First-principles data

Q: What does DFT (LDA) give for rock-salt titanium carbide?
A: The density of states within about 0.4 eV of the Fermi level is 0.155 states/eV per atom.

Q: What does rVV10 give for a neutral missing niobium atom (site 2 of 2) in Nb2WSe2Te4 [P3m1, trigonal] (36-atom supercell, referenced to the pure elements)?
A: The formation energy is 1.9 eV.

Task: estimate the rVV10 result for a sheet of AlGeTe3 [P-31m] (1 layer).
Answer: electron affinity 4.4 eV

Task: estimate the r2SCAN+D3(BJ)-ATM result for a sheet of HfZrVS6 [Cm] (1 layer).
Answer: largest spin moment on one atom 1.077 μB

Task: estimate the DFT-PBEsol result for the (1 0 0) PtPd6Au2 surface [C2/m, monoclinic] (4.2 Å thick film).
Answer: work function 5.1 eV

Q: What does DFT-r2SCAN give for Ag2TlAlS4 [I-4]?
A: The shear modulus (Hill average) is 15.97 GPa, the Young's modulus (Hill average) is 44.07 GPa, the elastic constant C11 is 76.01 GPa, the elastic constant C12 is 54.82 GPa, the elastic constant C13 is 54.17 GPa and the elastic constant C33 is 70.27 GPa.

Q: What does r2SCAN+rVV10 give for a neutral Fe-on-La antisite in La2FeSnO6 [R-3] (40-atom cell) (remark: not the ground state)?
A: The net spin moment of the cell is 21 μB.

Q: What does HISS give for Fe4CoPt3 [I4/mmm]?
A: The computed band gap is 0.0 eV.

Task: estimate the PBEsol+DMFT result for the (0 0 1) ZrPdSb surface [Pnma, orthorhombic] (4.0 Å thick film).
Answer: largest lasting moment of a d shell in the paramagnet 0.021 μB, largest instantaneous moment of a d shell 0.702 μB and mass enhancement of the quasiparticles 1.006

Q: What does DFT (LDA) give for neutral interstitial hydrogen in CdHgZnS3 [Pmm2, orthorhombic] (24-atom supercell, referenced to the pure elements)?
A: The formation energy is 1.2 eV.

Task: estimate the DFT-PBEsol result for TlIn4I5 [Immm, orthorhombic].
Answer: formation energy -0.6 eV per atom

Q: What does DFT-r2SCAN give for a neutral missing silicon atom in HfMoSi [Pnma, orthorhombic] (24 atoms per supercell)?
A: The mean outward shift of the defect site's first shell of neighbours is -0.037 Å and the largest shift of a host atom is 0.075 Å.

Task: estimate the DFT (LDA) result for a lead-on-scandium substitution in orthorhombic perovskite scandium aluminate (1-in-8 replacement) (remark: doubtful: it includes the strain energy of another functional's geometry).
Answer: substitution energy 8.0 eV

Q: What does HSEsol give for Na3HF2 [P-3m1, trigonal]?
A: The computed band gap is 4.6 eV.

Q: What does DFT-PBEsol give for the (11-20) surface of MgPb3S2Se2 [R3m] (10.3 Å film)?
A: The electron affinity is 3.9 eV.

Task: estimate the r2SCAN+SOC result for WSb2S [C2/m, monoclinic] (remark: doubtful: it includes the strain energy of another functional's geometry).
Answer: formation energy -0.3 eV per atom

Q: What does mBEEF give for wurtzite-derived zinc titanium nitride?
A: The computed widest gap near the Fermi level is 2.726 eV and the computed gap between filled and empty levels is 2.726 eV.

Q: What does DFT-PBEsol give for the (110) surface of VMo [Fd-3m] (8.6 Å film) (remark: doubtful)?
A: The density of states within about 0.2 eV of the Fermi level is 1.044 states/eV per atom.

Task: estimate the DFT-r2SCAN result for the (1 1 0) SrMg3La2 surface [P4/mmm, tetragonal] (11.3 Å thick film).
Answer: density of states within about 0.2 eV of the Fermi level 1.030 states/eV per atom

Q: What does DFT-r2SCAN give for HfZrN [P3m1, trigonal]?
A: The volume is 16 Å³ per atom.

In experiments on undoped RuAl2 (Fddd), the band gap is 0.3 eV (polycrystal, 95% dense, Arrhenius fit of resistivity above 500 K).
Task: estimate the DFT-HSE06 result for a lead-on-ruthenium substitution in RuAl2 [I4/mmm, tetragonal] (1-in-16 replacement).
Answer: computed widest gap near the Fermi level 0.359 eV and computed gap between filled and empty levels 0.000 eV

Task: estimate the r2SCAN+D3(BJ) result for the (110) surface of Rh2CuAl [Fm-3m] (4.2 Å film).
Answer: computed band gap 0.0 eV

Q: What does r2SCAN+SOC give for Hf2Ti2VN5 [R-3m, rhombohedral]?
A: The density of states within about 0.4 eV of the Fermi level is 0.483 states/eV per atom.

Task: estimate the DFT-r2SCAN result for a magnesium-on-thallium substitution in thallium chloride [Fm-3m, cubic] (1-in-16 replacement).
Answer: lattice constant a 6.377 Å, mean distance from the doped site to its 6 nearest neighbours 2.554 Å and change in volume per atom -2.455 %

Task: estimate the r2SCAN+SOC result for a neutral missing barium atom (5-fold site) in Ba2S [P4/nmm, tetragonal] (24 atoms per supercell).
Answer: density of states within about 0.4 eV of the Fermi level 0.647 states/eV per atom

Q: What does DFT-r2SCAN give for the (0001) Pt4B surface [R-3m, rhombohedral] (15.8 Å thick film)?
A: The density of states within about 0.2 eV of the Fermi level is 0.669 states/eV per atom.

Task: estimate the DFT-r2SCAN result for Ba2CuZn [P6_3/mmc, hexagonal].
Answer: density of states within about 0.4 eV of the Fermi level 0.825 states/eV per atom

Q: What does DFT-r2SCAN give for ordered K1.75Rb0.25PdSSe [P1, triclinic] (remark: doubtful)?
A: The hole mass (harmonic mean over directions) is 2.065 m_e.

Task: estimate the DFT-PBEsol result for a sulfur-on-selenium substitution in MoCu3Se4 [P-43m, cubic] (1-in-16 replacement).
Answer: substitution energy -0.3 eV

Task: estimate the DFT-PBEsol result for a silver-on-osmium substitution in Os2B3 [P6_3/mmc, hexagonal] (1-in-16 replacement) (remark: doubtful).
Answer: substitution energy 3.8 eV

Task: estimate the DFT-HSE06 result for a cadmium-on-indium substitution (14-fold site) in ordered Zr0.5Ti0.5PdCuIn [P-4m2, tetragonal] (1-in-8 replacement) (remark: doubtful: it includes the strain energy of another functional's geometry).
Answer: substitution energy 0.8 eV

Task: estimate the SevenNet-0 (machine-learned potential) result for neutral interstitial hydrogen in MgBiO3 [R-3, rhombohedral] (70-atom supercell, referenced to the pure elements).
Answer: formation energy -1.5 eV